Co$_6$MoTi (P4/mmm)
functional: PET-OMat-S (machine-learned potential)
remark: without LO-TO splitting
highest phonon wavenumber at q = 0 (without LO–TO splitting): 263 cm^-1

CSe2 (C2/c)
functional: HSE06+D3(BJ)
remark: without LO-TO splitting
highest phonon wavenumber at q = 0 (without LO–TO splitting): 1293 cm^-1

LaFBr$_2$ (P6$_3$/mmc), uniaxial strain ∥ [11$\bar{2}$0]: +0.75%
functional: r2SCAN+D3(BJ)
remark: without LO-TO splitting
highest phonon wavenumber at q = 0 (without LO–TO splitting): 308 cm^-1

V$_2$WTaS$_8$ (Pmm2), (010) biaxial strain, ε$_∥$ = +2.4%, ε$_⊥$ = 0
functional: r2SCAN+D3(BJ)
remark: without LO-TO splitting
highest phonon wavenumber at q = 0 (without LO–TO splitting): 406 cm^-1

GaAuSSe (R3m), constrained to the InGaSSe lattice
functional: rVV10
remark: without LO-TO splitting
highest phonon wavenumber at q = 0 (without LO–TO splitting): 256 cm^-1

Al$_6$GaP$_7$ (R3m)
functional: PBEsol
remark: without LO-TO splitting
highest phonon wavenumber at q = 0 (without LO–TO splitting): 479 cm^-1

Y2Si3 (Imm2)
functional: HSE06
remark: without LO-TO splitting
highest phonon wavenumber at q = 0 (without LO–TO splitting): 461 cm^-1

Mg2TaN3 (C2/m)
functional: PET-MAD-S 1.6+D3(BJ) (machine-learned potential)
remark: without LO-TO splitting
highest phonon wavenumber at q = 0 (without LO–TO splitting): 761 cm^-1

AlB$_3$N$_3$P (R3m)
functional: PBEsol
remark: without LO-TO splitting
highest phonon wavenumber at q = 0 (without LO–TO splitting): 1145 cm^-1

KCsH$_2$Cl$_4$ (I422)
functional: r²SCAN
remark: without LO-TO splitting
highest phonon wavenumber at q = 0 (without LO–TO splitting): 870 cm^-1

Ca$_2$NaKF$_2$Br$_4$ (Amm2)
functional: SevenNet-0 (machine-learned potential)
remark: without LO-TO splitting
highest phonon wavenumber at q = 0 (without LO–TO splitting): 397 cm^-1

Cu2TiSTe2 (C2/m)
functional: r²SCAN
remark: without LO-TO splitting
highest phonon wavenumber at q = 0 (without LO–TO splitting): 319 cm^-1

CaSr$_2$O$_3$ (P$\bar{3}$m1), -0.5% biaxial strain parallel to (0001)
functional: PET-OMat-S (machine-learned potential)
remark: without LO-TO splitting
highest phonon wavenumber at q = 0 (without LO–TO splitting): 454 cm^-1

Al3PNSb (P3m1)
functional: PBEsol
remark: without LO-TO splitting
highest phonon wavenumber at q = 0 (without LO–TO splitting): 709 cm^-1

SrPb5Se6 (C2/m), at 1.5 GPa
functional: PBEsol
remark: without LO-TO splitting
highest phonon wavenumber at q = 0 (without LO–TO splitting): 154 cm^-1

MgS (R3m)
functional: r²SCAN
remark: without LO-TO splitting
highest phonon wavenumber at q = 0 (without LO–TO splitting): 418 cm^-1
observed: MgS (Fm-3m): highest zone-centre phonon 240 cm⁻¹ (infrared spectroscopy)

Al$_4$P$_3$As (R$\bar{3}$m)
functional: HSE06
remark: without LO-TO splitting
highest phonon wavenumber at q = 0 (without LO–TO splitting): 388 cm^-1

Mg$_4$SrRb (F$\bar{4}$3m)
functional: PBEsol
remark: without LO-TO splitting
highest phonon wavenumber at q = 0 (without LO–TO splitting): 213 cm^-1

Au2HPS4 (P1), +3% biaxial strain in the (001) plane, other dimensions held
functional: PBEsol
remark: without LO-TO splitting
highest phonon wavenumber at q = 0 (without LO–TO splitting): 2490 cm^-1

RuOsSb$_4$ (P2/m)
functional: PBEsol
remark: without LO-TO splitting
highest phonon wavenumber at q = 0 (without LO–TO splitting): 240 cm^-1

HgLaNaBr$_6$ (P312), at a pressure of 1 GPa
functional: PBEsol
remark: without LO-TO splitting
highest phonon wavenumber at q = 0 (without LO–TO splitting): 169 cm^-1

In$_2$TeS (Pmn2$_1$), uniaxial strain ∥ [001]: +1%
functional: r²SCAN
remark: without LO-TO splitting
highest phonon wavenumber at q = 0 (without LO–TO splitting): 301 cm^-1

GaZr$_2$Sb$_3$ (P$\bar{4}$m2), +2.4% shear deformation between [100] and [001]
functional: PBEsol
remark: without LO-TO splitting
highest phonon wavenumber at q = 0 (without LO–TO splitting): 208 cm^-1

Na3As-type K$_3$As
functional: r²SCAN
remark: without LO-TO splitting
highest phonon wavenumber at q = 0 (without LO–TO splitting): 144 cm^-1